Computed values

Crystal  Space group  Case  Functional  Average volume per atom [Å3/atom]  experiment
PtCoGeSi  Pmn21  -  MACE-MPA-0 (machine-learned potential)  14  -
ZnCdO2  #160  biaxially strained by -0.5% in the (0001) plane  GGA-PBE  14  -
CdPbSSe  #186  uniaxially strained by -2.25% along [0001]  PET-OMat-S (machine-learned potential)  29  -
Pd  Fm-3m  -  r²SCAN  15  volume = 14.71 Å³/atom (diffraction)
Ta2O5  #65  uniaxially strained by +4.5% along [100]  GGA-PBEsol  14  unstrained Ta2O5 (Pmmm): volume = 12.73 Å³/atom (diffraction)
NiNbHf2Si4  #6  -  PET-OMat-S (machine-learned potential)  16  -
Cd2MgS3  #186  biaxially strained by -2% in the (10-10) plane  PET-MAD-S 1.6 (machine-learned potential)  24  -
MoHfN2  #187  biaxially strained by +1.5% in the (11-20) plane  GGA-PBEsol  11  -
Zn4CuMn3  #229  -  SevenNet-0 (machine-learned potential)  14  -
ZnCd2S3  #119  uniaxially strained by +3% along [100]  GGA-PBEsol  23  -
Co2AlPb2  P-3m1  -  LDA  18  -
CrCuK4S4  #23  -  LDA  24  -
IrScAs  #189  -  PET-MAD-S 1.6 (machine-learned potential)  16  -
GeReS2Se2  P3m1  -  rev-vdW-DF2  20  -
BVO4  #65  -  rev-vdW-DF2  8  -
Ga7InP5As3  #8  uniaxially strained by +1% along [010]  GGA-PBE  23  -
B2NP  #160  biaxially strained by -1.5% in the (0001) plane  GGA-PBE  9  -
α-Sn  Fd-3m  at 2 GPa  r²SCAN  34  Sn (Fd-3m) at ambient pressure: volume = 34.19 Å³/atom (diffraction)
Pb3Si  #156  -  rVV10  37  -
Mo2AlKO8  #164  at 6 GPa  optB88-vdW  14  -
B1 PbSe  -  -  rev-vdW-DF2  30  volume = 28.45 Å³/atom (120 K, diffraction)
Ag3Pt  #10  -  LAK  18  -
Ge2Si  #119  -  LDA  22  -
HfTi3O8  P2/c  P2/c order with 50% unlike pairs  SevenNet-0+D3(BJ) (machine-learned potential)  12  -